Within DFT (PBEsol), orthorhombic AlB3N2As2 [Pmm2] is found to have an electron band mass of 0.46 mₑ.

Within DFT (PBEsol), TaGe2 [P6222] (+3% uniaxial strain along [0001], other dimensions held) is found to have an average distance from each atom to its closest neighbor of 2.714 Å, a distance from tantalum to the closest atom in its first coordination shell of 2.723 Å and a maximum first-shell Ta–neighbour separation r_max of 2.872 Å.

orthorhombic HfGe2SiO8 [Cmmm] (+2.4% [010] uniaxial strain) was studied in DFT (PBE), where its calculated Eg equals 2.35 eV.

LaBiAl2O6 [R32] was studied in DFT-LDA (remark: doubtful: it includes the strain energy of another functional's geometry), where its enthalpy of formation equals -3.15 eV per atom.

wurtzite CdTe was studied in Stillinger-Weber (force field), where its V/N equals 34.0 Å³/atom. Experiment gives CdTe (F-43m) a volume of 34.01 Å³/atom (diffraction).

Within DFT (PBEsol), Pd5CuSn6 [P-3m1] is found to have a V/N of 19.5 Å³/atom.

Within DFT (PBEsol), Fe4AsP [P4mm] (-1.2% biaxial strain in the (001) plane) is found to have a strain along the (001) plane normal of 1.022 %.

rhombohedral AlGaIn2S6 [R3] (R3 ordering, 100% unlike pairs) was studied in DFT (PBEsol), where its calculated Eg equals 0.91 eV.

monoclinic MnCaTe2 [C2/m] was studied in MACE-MPA-0 (machine-learned potential), where its V/N equals 28.9 Å³/atom.

Fe5Pt3 [Cmmm] was studied in DFT (PBE), where its electronic DOS in a window of about ±0.2 eV centered on the Fermi energy equals 0.902 states/eV per atom, its DOS spin polarization near EF equals -54.34 % and its maximum local spin moment equals 2.825 μB.

Within DFT (r2SCAN), tetragonal TaBa2ScO6 [P4/mmm] (P4/mmm ordering, 33% unlike pairs) is found to have a V/N of 14.1 Å³/atom.

Within DFT-LDA, a sheet of NiO (+0.75% biaxial strain in its plane) is found to have an electronic DOS in a window of about ±0.2 eV centered on the Fermi energy of 0.947 states/eV per atom, a DOS spin polarization near EF of -25.04 %, a maximum local spin moment of 0.631 μB, an energy relative to the unstrained structure of 1.812 meV per atom and an average in-plane stress (tensile positive) of 1.059 N/m.